SiO2 (Ima2), +2% biaxial strain in the (001) plane, other dimensions held
functional: WC
conduction-band effective mass: 1.18 m0
experiment: SiO2 (amorphous): electron mass 0.5 m_e (film, tunnelling effective mass, thermally grown thin oxide, Fowler-Nordheim tunnelling)

Sc2AuZnGe2 (Pmm2)
functional: DFT-PBEsol
enthalpy of formation: -0.64 eV atom⁻¹

Co2NiAl6 (P-3m1, no. 164)
functional: vdW-DF-cx
enthalpy of formation: -0.30 eV atom⁻¹

InGa2AlSb4 (Cm, no. 8), at 3 GPa
functional: DFT (LDA)
remark: doubtful: the gap is so narrow that the bands may be crossed or inverted
computed electronic band gap: 0.14 eV

Pd3AuSn2 (P-3m1, no. 164), uniaxial ε_[1-100] = +2%, ε_⊥ = 0
functional: PW91
computed electronic band gap: 0.00 eV

VSn4S9Se (P3m1)
functional: DFT-PBE
remark: doubtful: it includes the strain energy of another functional's geometry
enthalpy of formation: -0.36 eV atom⁻¹

NbZrTi2Si8 (Amm2, no. 38)
functional: DFT (r2SCAN)
crystal density: 4.663 g/cm3
average nearest-neighbour interatomic distance: 2.515 angstrom
lattice parameter a: 7.200 angstrom
b: 3.567 angstrom
unit-cell parameter c: 13.99 angstrom
average nearest-neighbor distance at the 10-coordinate Nb site: 2.746 angstrom

24R-SiC (R3m), +0.8% biaxial strain in the (10-10) plane
functional: DFT-PBE
lattice parameter a: 3.096 angstrom
unit-cell parameter c: 61.21 angstrom
crystal density: 3.129 g/cm3
average nearest-neighbour interatomic distance: 1.898 angstrom
min. C–1NN distance: 1.897 angstrom
d_max from C to its first coordination shell: 1.916 angstrom
experiment: unstrained SiC (27R, R3m): a = 3.08, c = 68 Å; unstrained SiC (4H, P63mc): density 3.2 g/cm³

Ga2GeSiO7 (Cm)
functional: DFT (r2SCAN)
mean clamped-ion dielectric constant: 3.321
polarization-averaged long-wavelength refractive index: 1.822

HfZr2TiO8 (Pm, no. 6), +2.4% [100] uniaxial strain
functional: PBE+U
conduction-band effective mass: 1.12 m0

Sn4Se3S5 (Cm, no. 8)
functional: PET-MAD-S 1.6+D3(BJ) (machine-learned potential)
cell volume per atom: 24.1 Å^3/atom

Y2ZrO5 (Cmcm, no. 63)
functional: DFT-PBE
crystal density: 4.569 g/cm3
average nearest-neighbour interatomic distance: 2.137 angstrom
lattice parameter a: 4.127 angstrom
b: 11.24 angstrom
unit-cell parameter c: 10.94 angstrom
average nearest-neighbor distance at the 2-coordinate Zr site: 2.036 angstrom

Ni6SbTe2 (I4mm, no. 107)
functional: DFT-PBEsol
lattice parameter a: 3.763 angstrom
unit-cell parameter c: 18.84 angstrom
crystal density: 9.078 g/cm3
average nearest-neighbour interatomic distance: 2.521 angstrom

HfSSe, sheet, +0.8% biaxial strain in its plane
functional: DFT (r2SCAN)
E(ε) − E(0): 1.391 meV atom⁻¹
mean in-plane stress (σ_xx + σ_yy)/2 (negative in compression): 0.764 N/m

anatase-type ZrO2, +2% (001) biaxial strain
functional: DFT (r2SCAN)
remark: without LO-TO splitting
maximum zone-center phonon frequency (no LO-TO splitting): 572 1/cm
experiment: unstrained ZrO2 (monoclinic, P21/c): highest zone-centre phonon 753 cm⁻¹ (powder, Raman spectroscopy)

Mn3Ni2Ga7 (C2/c)
functional: DFT-PBE
maximum spin magnetic moment on a single atom: 3.220 μB